Simulation summary

When InBe₂N₂Cl in P6̄m2 is calculated with MS2 (remark: doubtful), the mh* (harmonic average over directions) is 0.859 m0. When Hg₄Te₃Se in P4̄3m is calculated with revPBE+D3(BJ), the E_f is 0.0 eV atom⁻¹. When Si (Fd-3m) is measured, the volume is 20.02 Å³/atom (298 K, diffraction). When Si in C2/m is calculated with DFT-r2SCAN, the volume is 21 Å^3/atom. When NiAl2 in P-3m1 is calculated with DFT-PBEsol (remark: without LO-TO splitting), the maximum zone-center phonon frequency (no LO-TO splitting) is 359 cm^-1. When PF₅ in P6₃/mmc (strained +2.25% in shear between [11̄00] and [0001]) is calculated with rev-vdW-DF2, the electron effective mass m* is 0.72 m0. When Pt₃ScB in Pm3̄m is calculated with PET-MAD-S 1.6 (machine-learned potential), the E_f is -0.7 eV atom⁻¹. We ran DFT-PBE on La10Ge3Si3 in P-62m and found that its E_f is -0.6 eV atom⁻¹. When NbCu₃Te₂S₂ in Cmm2 is calculated with MACE-MPA-0+D3(BJ) (machine-learned potential) (remark: without LO-TO splitting), the maximum zone-center phonon frequency (no LO-TO splitting) is 398 cm^-1. We ran WC on TiAs in Fm-3m (-3% biaxial strain in the (001) plane) and found that its average DOS within approximately ±0.2 eV of the Fermi level is 0.695 states/eV per atom, its mean carrier speed at the Fermi energy is 4.752 10⁵ m/s, its E_strained − E_unstrained is 36.48 meV atom⁻¹ and its half-trace of the in-plane stress tensor (compression negative) is -12.24 GPa. We ran DFT-PBE on CoMgPCl in I4̄m2 (remark: not the ground state) and found that its E_f is -0.4 eV atom⁻¹. In the lab, Zr2La2O7 (Fd-3m) shows a volume of 14.35 Å³/atom (diffraction). When Zr₂La₂O₇ in Fd3̄m is calculated with DFT-PBE, the volume is 15 Å^3/atom. When Ti₂CS₂ in I4/mmm (+1% (001) biaxial strain) is calculated with optB88-vdW, the volume is 18 Å^3/atom. When ScCo3C in Pm-3m is calculated with SCAN, the calculated band-gap energy is 0.0 eV. When Al₂AsPO₈ in P222 (-0.8% (100) biaxial strain) is calculated with PBE+D3(BJ), the mh* (harmonic average over directions) is 4.517 m0, the E_strained − E_unstrained is 0.933 meV atom⁻¹ and the half-trace of the in-plane stress tensor (compression negative) is -0.904 GPa. When pyrochlore Zr₂Y₂O₇ (-2.4% (001) biaxial strain) is calculated with r²SCAN+rVV10, the electron effective mass m* is 0.74 m0. When CaSrHf2O6 in Amm2 is calculated with HSE06@PBE, the calculated band-gap energy is 5.5 eV. We ran DFT-PBEsol on Nb₂ZrHfSi₈ in Imm2 and found that its volume is 15 Å^3/atom. We ran DFT-PBEsol on SnSi₅Ge₆ in P3m1 (+1.5% (0001) biaxial strain) and found that its lattice parameter a is 4.022 Å, its cell parameter along the c axis is 19.59 Å, its mass density is 4.205 g/cm³, its avg. NN distance rNN is 2.429 Å, its shortest Sn–X distance (X in the first shell) is 2.554 Å and its maximum first-shell Sn–neighbour separation r_max is 2.640 Å. We ran rev-vdW-DF2 on MoWS₂Te₂ in P6̄m2 (-0.5% (101̄0) biaxial strain) and found that its volume is 21 Å^3/atom. When ScGaIn₂N₄ in I4̄ is calculated with DFT-PBEsol, the mass density is 5.913 g/cm³, the avg. NN distance rNN is 2.028 Å, the lattice parameter a is 4.821 Å, the cell parameter along the c axis is 9.675 Å and the ⟨d⟩ from the Sc site to its 4 NNs is 2.083 Å. When NiPtFe₆ in P6̄m2 is calculated with BLYP, the total magnetic moment per atom is 0.8 Bohr magnetons per atom. When GaScN₂ in R3̄m (lattice fixed to that of ScInN₂) is calculated with SevenNet-0+D3(BJ) (machine-learned potential) (remark: without LO-TO splitting), the maximum zone-center phonon frequency (no LO-TO splitting) is 542 cm^-1. When AlB₂As₃ in P3m1 is calculated with DFT-PBEsol, the elastic stiffness c44 is 58.25 GPa, the Hill-averaged Poisson ratio is 0.220, the calculated Vickers hardness (empirical relation) is 10.67 GPa, the aggregate compressional wave velocity VP is 6.554 km/s, the aggregate shear-wave velocity VS is 3.927 km/s and the elastic-constant Debye temperature TD is 508.0 K. We ran DFT-PBE on TiSi2O6 in C2 (+1.5% biaxial strain in the (001) plane, other dimensions held) and found that its frequency of the lowest Γ-point optical mode (negative values denote imaginary frequencies) is 71.38 cm^-1.